DFT results

Sc2S (#194), on the lattice of Sc2Se by PBEsol -> N(E) within ~0.2 eV of E_F 1.687 states/eV per atom, orientationally averaged unscreened plasma frequency 2.841 eV, ħω_p,ab 2.547 eV, Drude plasma energy ħω_p along the c axis 3.354 eV, direction-averaged ρλ 12.08 10⁻¹⁶ Ω m², (ρλ)_ab 13.96 10⁻¹⁶ Ω m²
silyl bromide (SiH3Br) (#36), at 4 GPa by MACE-MPA-0+D3(BJ) (machine-learned potential) (remark: without LO-TO splitting) -> top zone-centre optical mode 2219 cm-1
ordered Mg1.75Zn0.25Ge (#215) by HSE06 -> G_H 44.55 GPa, isotropic Young's modulus in the Voigt–Reuss–Hill (VRH) scheme 105.5 GPa, highest Γ-point phonon frequency of the simulation cell 332.1 cm-1, Poisson's ratio from the Hill-averaged bulk and shear moduli 0.184, aggregate compressional wave velocity V_P 5.785 km/s, transverse acoustic velocity v_T in polycrystalline form 3.601 km/s
high-temperature tetragonal niobium oxide phosphate, +0.8% biaxial strain in the (100) plane by PBEsol -> V/N 12 Å³ per atom; vs observed: unstrained NbPO5 (P4/n): volume 11.97 Å³/atom (diffraction)
ordered CdS0.25Te0.375Se0.375 (#1) by vdW-DF-C09 -> energy of mixing ΔE_mix (reference states: Cd4SSe3 and Cd4STe3, both in space group Pmn21) 4.042 meV atom⁻¹
BaMgAsH (#129) by TASK -> electron effective mass m* 0.57 m_e
BaCa2P2 (#164) by HSE06 -> calculated VBM–CBM gap 2.2 eV
CdAlSbSe (#160), -1% biaxial strain in the (0001) plane by HSE06 -> softest optical mode frequency at q = 0 (negative if unstable) 45.58 cm-1
Ir2AuZn3 (#123) by HSE06 -> softest optical mode frequency at q = 0 (negative if unstable) 77.69 cm-1
Ag2In (Cmcm) by HSE06 -> softest optical mode frequency at q = 0 (negative if unstable) 60.09 cm-1
Pb2VO4 (#139) by r²SCAN -> density 9.288 g/cm^3, mean nearest-neighbour distance 2.122 Å, lattice constant a 3.799 Å, unit-cell edge length c 13.12 Å, average distance from the Pb site to its 9 nearest neighbors 2.698 Å
Sr2CdO3 (#44), +0.8% biaxial strain in the (001) plane by r²SCAN -> V/N 16 Å³ per atom
ordered Na0.75Li0.25HS (#1) by PBEsol -> enthalpy of formation -0.7 eV atom⁻¹
rocksalt lead(II) selenide, +2.4% biaxial strain in the (110) plane, other dimensions held by LDA -> E(ε) − E(0) 12.67 meV atom⁻¹, average of the two in-plane principal stresses (tension taken as positive) 2.905 GPa
CaZnGa3 (#119) by PBEsol -> V/N 19 Å³ per atom
iron disilicide (FeSi2) (#123), -1.6% biaxial strain in the (001) plane by HSE06 -> calculated VBM–CBM gap 0.0 eV; vs observed: unstrained FeSi2 (beta (orthorhombic), Cmce): band gap 0.81 eV (single crystal, 4 K, optical transmission)
LaNaOTe (#129) by HSE06 (remark: without LO-TO splitting) -> top zone-centre optical mode 432 cm-1
Cr2IrAu5 (#139) by HSE06 -> enthalpy of formation 0.0 eV atom⁻¹
CaYCuAg (#216) by rev-vdW-DF2 -> N(E) within ~0.2 eV of E_F 0.729 states/eV per atom, average v_F 5.255 10⁵ m/s
ordered ScP0.25As0.75 (#65), -1.5% uniaxial strain along [010] by r2SCAN-L -> N(E) within ~0.2 eV of E_F 0.116 states/eV per atom
PbSb2O6-type CaSb2O6 (P-31m), -1.5% biaxial strain in the (0001) plane by PBEsol -> E(ε) − E(0) 5.880 meV atom⁻¹, average of the two in-plane principal stresses (tension taken as positive) -4.660 GPa
pseudowollastonite-type strontium metasilicate, +2.4% biaxial strain in the (001) plane by r²SCAN -> lattice constant a 12.64 Å, lattice parameter b 7.324 Å, unit-cell edge length c 10.73 Å, density 3.548 g/cm^3, mean nearest-neighbour distance 1.791 Å, minimum first-shell coordination distance d_min of Si 1.592 Å; vs observed: SrSiO3 (C2/c): a = 12.305, b = 7.129, c = 10.861 Å (single crystal, single-crystal diffraction, on the paper's own axes); unstrained SrSiO3 (monoclinic, C2/c): density 3.65 g/cm³
NaICl2 (#15), +2% biaxial strain in the (001) plane, other dimensions held by WC -> calculated E_g^dir 1.582 eV
BaCoF6 (R-3m) by HSE06 -> V/N 14 Å³ per atom
Sr3AsSb (#59) by SevenNet-0 (machine-learned potential) -> softest optical mode frequency at q = 0 (negative if unstable) 30.04 cm-1
WTa5C6 (C222) by LDA -> N(E) within ~0.4 eV of E_F 0.419 states/eV per atom
tungsten mononitride (WN) (#186) by HSE06 -> N(E) within ~0.4 eV of E_F 0.273 states/eV per atom
CaIr2SiGe (#107) by PET-OMat-S (machine-learned potential) (remark: without LO-TO splitting) -> top zone-centre optical mode 393 cm-1
AgAlSnS4 (I-4) by SevenNet-l3i5 (machine-learned potential) -> V/N 25 Å³ per atom
Cs2CdSnI6 (#225) by BEEF-vdW -> bulk modulus K 16 GPa
Zr2CN4 (#164) by PET-MAD-S 1.6 (machine-learned potential) -> G_H 36.79 GPa, isotropic Young's modulus in the Voigt–Reuss–Hill (VRH) scheme 103.0 GPa, elastic tensor component C11 238.8 GPa, elastic tensor component C12 151.4 GPa, elastic tensor component C13 106.6 GPa, elastic tensor component C33 341.3 GPa
ordered Sr0.5Ca0.5GeTe0.5S1.5 (#6) by PBEsol -> enthalpy of formation -1.0 eV atom⁻¹